DFT results

Q: What does r2SCAN+D3(BJ)-ATM give for B substituting for C (site 1 of 2) in Si3CGe2 in Cm (1 in 6) (remark: doubtful: it includes the strain energy of another functional's geometry)?
A: The energy of substitution is -0.6 eV.

Q: What does MACE-MPA-0 (machine-learned potential) give for Zn$_{3}$Zr in P6$_{3}$/mmc?
A: The formation energy is -0.3 eV per atom.

Q: What does GGA-PBE give for BaSrTi$_{2}$O$_{6}$ (BST50) in P4/mmm?
A: The V/N is 13 Å3/atom.

Task: estimate the r²SCAN result for the (110) surface of rock-salt ZnO in Fm-3m (12.1 Å film).
Answer: nearest-neighbor distance averaged over all atoms 2.066 Å, slab thickness d between the centres of the outermost atoms 10.47 Å and separation of the closest pair of atoms 2.025 Å

Task: estimate the GGA-PBE result for the CdNiPt$_{2}$ (010) surface in C2/m (film 5.5 angstroms in thickness).
Answer: electronic DOS in a window of about ±0.2 eV centered on the Fermi energy 1.706 states/eV per atom

Q: What does GGA-PBE give for CaSrPBr in P4/mmm?
A: The V/N is 29 Å3/atom.

Task: estimate the rev-vdW-DF2 result for CdMg$_{2}$S$_{3}$ in Cmc2$_{1}$ (remark: doubtful: it includes the strain energy of another functional's geometry).
Answer: ΔE$_{mix}$ vs. P63mc CdS and P63mc MgS 0.289 meV/atom

Q: What does DFT-LDA give for a nanosheet of rhombohedral germanium selenide in R3m (number of layers: 3) (remark: doubtful)?
A: The work function φ is 4.0 eV.
Experimentally, GeSe (Pnma) has a work function of 5.27 eV (photoemission).

Q: What does r2SCAN+rVV10 give for In$_{2}$TeSe in Cm?
A: The conduction-band effective mass is 0.11 m_0.

Task: estimate the HSE result for Pb4TeSe3 in Pm-3m (remark: doubtful: it includes the strain energy of another functional's geometry).
Answer: ΔE$_{mix}$ vs. Fm-3m PbTe and Fm-3m PbSe 26.19 meV/atom

Q: What does optB86b-vdW give for a neutral O vacancy (10-fold site) in HfZrO4 in P-4m2 (under +2.4% of biaxial strain in the (001) plane, 48-atom cell, from the pure elements) (remark: doubtful: it includes the strain energy of another functional's geometry)?
A: The E$_{f}$ is 6.1 eV.

Task: estimate the TPSS result for neutral Vac$_\text{Ga}$ in SrGa$_{2}$ (strontium digallide) in P6/mmm (24-atom host supercell).
Answer: electronic DOS in a window of about ±0.4 eV centered on the Fermi energy 0.460 states/eV per atom

Task: estimate the PET-OMAD-S (machine-learned potential) result for the AlIn$_{2}$P$_{3}$ (10-10) surface in P-3m1 (film 6.6 angstroms in thickness).
Answer: surface energy σ 0.6 J/m²

Q: What does PET-OMAD-S (machine-learned potential) give for the neutral point defect W_Nb in NbWTe4 in P-6m2 (24-atom cell, μi = μi(pure element)) (remark: doubtful: it includes the strain energy of another functional's geometry)?
A: The E$_{f}$ is 1.1 eV.

Task: estimate the DFT-LDA result for Ti substituting for Ta in Ta2NbGe6 in C222 (1 in 8).
Answer: electronic DOS in a window of about ±0.4 eV centered on the Fermi energy 0.350 states/eV per atom

Q: What does r²SCAN give for B$_\text{Si}$ (site 1 of 3) in SnSi$_{3}$Ge$_{4}$ in Cm (1 out of 12)?
A: The electronic DOS in a window of about ±0.4 eV centered on the Fermi energy is 0.100 states/eV per atom.

Q: What does GGA-PBEsol give for Pb$_{2}$La$_{3}$Ca$_{3}$ in R-3m?
A: The electronic DOS in a window of about ±0.4 eV centered on the Fermi energy is 0.863 states/eV per atom, the G$_{VRH}$ is 24.41 GPa, the Hill Young's modulus E$_{H}$ is 59.75 GPa, the c$_{11}$ is 76.27 GPa, the c$_{12}$ is 24.27 GPa and the c$_{13}$ is 13.29 GPa.

Task: estimate the PET-OMAD-S (machine-learned potential) result for GaBAl$_{6}$N$_{8}$ in Cm.
Answer: formation energy -1.2 eV per atom

Task: estimate the optB88-vdW result for the (11-20) surface of ZnSiN2 in P3m1 (6.1 Å film).
Answer: ionisation energy 5.6 eV

Task: estimate the revPBE result for the (010) surface of CoNiGeSi in Pmc21 (11.6 Å film).
Answer: electronic DOS in a window of about ±0.2 eV centered on the Fermi energy 0.365 states/eV per atom

Q: What does GGA-PBEsol give for a neutral Cu-on-Al antisite in delafossite CuAlO2 in R-3m (under +0.8% of biaxial strain in the (0001) plane, 28-atom cell, from the pure elements)?
A: The E$_{f}$ is 6.4 eV.

Task: estimate the PET-MAD-S 1.6 (machine-learned potential) result for the ZnHgS$_{2}$ (11-20) surface in P3m1 (film 5.9 angstroms in thickness).
Answer: surface energy σ 0.3 J/m²

Q: What does rev-vdW-DF2 give for the (111) surface of cubic SrF2 in Fm-3m (16.9 Å film)?
A: The electron affinity is 1.7 eV.

Q: What does HSEsol give for InCu$_{2}$ScO$_{4}$ in P-3m1?
A: The calculated largest energy gap near the Fermi level is 1.966 eV and the calculated energy of the lowest unoccupied state relative to the highest occupied state is 1.966 eV.